Calculated properties

Crystal & Symmetry & System & Functional & Result & lab value \\
\hline
lead(II) bromide & Pnnm & - & optB86b-vdW & volume 36 Å³ per atom & PbBr2 (Pnma): volume = 30.34 Å³/atom (diffraction) \\
sodium perrhenate & I41/a & - & r²SCAN & highest vibration at Γ, without the longitudinal shift 991 cm⁻¹; strongest Raman line between 120 and 400 cm⁻¹ 339 cm⁻¹; scattering efficiency of the strongest Raman line between 120 and 400 cm⁻¹ 98.8 10⁻⁹ per cm and steradian; scattering efficiency of all the Raman lines between 120 and 400 cm⁻¹, longitudinal ones aside 269.9 10⁻⁹ per cm and steradian; share of the strongest Raman line between 120 and 400 cm⁻¹ in the spectrum's area 13 % & - \\
strontium oxide & P-6m2 & - & r²SCAN & volume 17 Å³ per atom & SrO (Fm-3m): volume = 14.99 Å³/atom (diffraction) \\
Li3Sr3H7I2 & P4mm & - & PBEsol & density 3.32 g/cm³ & - \\
Sm4Mn3Sb2O6 & I4/mmm & - & r²SCAN & formation energy -2.5 eV per atom & - \\
calcium pyroniobate & Cc & - & r2SCAN, of the electrons alone, at long wavelengths & refractive index 2.164; birefringence 0.071 & Ca2Nb2O7 (phase not stated): refractive index = 2.16 (single crystal, middle principal value) \\
Hg3BO3 & R-3 & - & r²SCAN & net magnetic moment 0.0 μB per atom & - \\
SrCu2Ge2 & I4/mmm & - & r²SCAN & resistivity at 300 K 11 μΩ cm & - \\
GaAlP2 & P-4m2 & - & HSE06 & static dielectric constant 10 & - \\
Ag6GaO2 & P-3m1 & spin-restricted & r²SCAN & formation energy -0.6 eV per atom & - \\
delafossite silver indium oxide & R-3m & - & an independent-particle absorption spectrum (r2SCAN+rVV10, shifted to HSE06's gap) & birefringence at 589 nm 0.112; refractive index at 589 nm 2.24; calculated height of the onset of absorption above the band gap 1.94 eV & - \\
Ti4Ru3Cu2 & I4/mmm & - & PBE & spin polarisation of the current, negative for the minority spin 0.0 %; ratio of the middle to the lowest plasma frequency 1.9 & - \\